Computed values

vdW-DF2 predicts that Zr2Ge [P4/nmm] (remark: without LO-TO splitting) has a highest zone-center phonon of 248 cm-1.

LDA gives BiAsSe [C2/m] (at a pressure of 1.5 GPa) (remark: without LO-TO splitting) a highest zone-center phonon of 207 cm-1.

PBEsol predicts that Zn2Pb2Se3Te [Pm] (remark: without LO-TO splitting) has a highest zone-center phonon of 211 cm-1.

PET-OMAD-S (machine-learned potential) predicts that Nb2Ti2CN3 [P4mm] (remark: without LO-TO splitting) has a highest zone-center phonon of 631 cm-1.

MACE-MPA-0 (machine-learned potential) gives Li4KNBr2 [R-3m] (remark: without LO-TO splitting) a highest zone-center phonon of 684 cm-1.

PBEsol predicts that Ba2BiTaO6 [C2/m] (+2% uniaxial strain along [001]) (remark: without LO-TO splitting) has a highest zone-center phonon of 750 cm-1.

PBEsol gives magnesium mercury telluride (MgHg2Te3) [Cmc21] (remark: without LO-TO splitting) a highest zone-center phonon of 245 cm-1.

PBEsol predicts that ScTeH [P-6m2] (remark: without LO-TO splitting) has a highest zone-center phonon of 821 cm-1.

HSEsol predicts that Nb2ZrSi2C5 [P3m1] (remark: without LO-TO splitting) has a highest zone-center phonon of 800 cm-1.

PBEsol predicts that L12 CrPt3 [Pm-3m] (+1.5% biaxial strain in the (110) plane) (remark: without LO-TO splitting) has a highest zone-center phonon of 205 cm-1.

MACE-MPA-0 (machine-learned potential) predicts that the Co-Ni-Cu compound CoNi3Cu2 [P3m1] (remark: without LO-TO splitting) has a highest zone-center phonon of 272 cm-1.

GFN1-xTB (tight binding) predicts that carbon [R-3m] (shear strain of +3.6% between the [1-100] and [0001] directions) (remark: doubtful: the k-mesh, or the interpolation on it, may be too coarse; without LO-TO splitting) has a highest zone-center phonon of 1516 cm-1. As measured, unstrained C (diamond, Fd-3m) has a highest zone-centre phonon of 1332.3 cm⁻¹ (triply degenerate, only first-order mode, Raman).

GFN1-xTB (tight binding) gives 2H-NbS2 [P63/mmc] (+1% uniaxial strain along [11-20]) (remark: doubtful: it relaxed to a cell whose proportions differ from the given one's by over 8%; without LO-TO splitting) a highest zone-center phonon of 349 cm-1. When unstrained NbS2 (3-layer polytype, R3m) is measured, the highest zone-centre phonon is 450 cm⁻¹ (Raman spectroscopy).

r2SCAN predicts that calcium vanadium zinc fluoride (CaVZnF6) [P312] (+2.4% equibiaxial strain in (0001)) (remark: without LO-TO splitting) has a highest zone-center phonon of 443 cm-1.

r2SCAN+D3(BJ) gives Sc2CH2 [P-3m1] (cell parameters taken from Sc2CF2) (remark: without LO-TO splitting) a highest zone-center phonon of 982 cm-1.

MACE-MPA-0 (machine-learned potential) gives manganese palladium platinum oxide (MnPd2PtO6) [Cmmm] (remark: without LO-TO splitting) a highest zone-center phonon of 616 cm-1.

MACE-MPA-0 (machine-learned potential) predicts that CsSbS2 [R-3m] (remark: without LO-TO splitting) has a highest zone-center phonon of 226 cm-1.

r2SCAN gives strontium manganese oxide (Sr2MnO3) [Immm] (remark: without LO-TO splitting) a highest zone-center phonon of 535 cm-1.

HSE06 predicts that the Ba-Mg-Ag compound BaMgAg [P4/nmm] (remark: without LO-TO splitting) has a highest zone-center phonon of 190 cm-1.

rVV10 gives CuO2F6 [P-1] (at 1 GPa) (remark: without LO-TO splitting) a highest zone-center phonon of 1680 cm-1.

PBEsol gives the Ca-Co-Ni-In compound Ca2CoNiIn4 [Amm2] (cell parameters taken from Ca2NiAuIn4) (remark: without LO-TO splitting) a highest zone-center phonon of 178 cm-1.

r2SCAN gives potassium hexafluorobromate(V) [R-3] (cell parameters taken from KClF6) (remark: without LO-TO splitting) a highest zone-center phonon of 567 cm-1. Experimentally, unstrained KBrF6 (R-3) has a highest zone-centre phonon of 566 cm⁻¹ (powder, Raman spectroscopy at room temperature).

PBEsol gives L12 Ir3Nb (+3% strain along [111], no Poisson relaxation) (remark: without LO-TO splitting) a highest zone-center phonon of 175 cm-1.

PET-MAD-S 1.6 (machine-learned potential) gives Cs2GeP2 [Ibam] (-3.6% equibiaxial strain in (100)) (remark: without LO-TO splitting) a highest zone-center phonon of 370 cm-1.